DFT results

formula & space group & functional & average volume per atom [Å³/atom] & lab value \\
\hline
SiPBr & Pmn2$_1$, no. 31 & r2SCAN+D4 & 25 & - \\
D03 YMg$_3$ & - & DFT (r2SCAN) & 24 & - \\
Hg$_3$B$_2$F$_7$ & R-3m, no. 166 & r2SCAN+rVV10 & 15 & - \\
K$_4$Li$_3$Be$_3$(BF$_4$)F$_{12}$ & P3, no. 143 & r2SCAN+rVV10 & 14 & - \\
La$_3$SiBr$_3$ & Pm-3m, no. 221 & r2SCAN+rVV10 & 32 & La3SiBr3 (I4132): volume 32.08 Å³/atom (diffraction) \\
RbHgF$_3$ & P2$_1$, no. 4 & DFT (r2SCAN) & 25 & RbHgF3 (Pm-3m): volume 17.86 Å³/atom (diffraction) \\
NaAsF6 & C2 & DFT (r2SCAN) & 14 & - \\
Na$_4$AuPbSb & R3m, no. 160 & DFT (r2SCAN) & 27 & - \\
Hf$_3$HgN & Cmcm, no. 63 & r2SCAN+rVV10 & 17 & - \\
Li$_2$CaZn$_2$As$_2$ & R-3m, no. 166 & DFT (r2SCAN) & 18 & - \\
calcium hydroxide (Ca(OH)$_2$) & R-3m, no. 166 & r2SCAN+rVV10 & 11 & Ca(OH)2 (P-3m1): volume 11.04 Å³/atom (diffraction) \\
La$_3$Ga & I-42m, no. 121 & r2SCAN+rVV10 & 31 & - \\
GaTeCl & Pnnm, no. 58 & optB86b-vdW & 29 & volume 28.80 Å³/atom (diffraction) \\
TbScO3 & Pnma & DFT (r2SCAN) & 12 & volume 12.39 Å³/atom (diffraction) \\
CaLu$_2$Pd$_3$ & P4/mmm, no. 123 & DFT (r2SCAN) & 21 & - \\
silver perrhenate (AgReO$_4$) & P4$_2$/m, no. 84 & DFT (r2SCAN) & 25 & AgReO4 (I41/a): volume 14.18 Å³/atom (297 K, diffraction) \\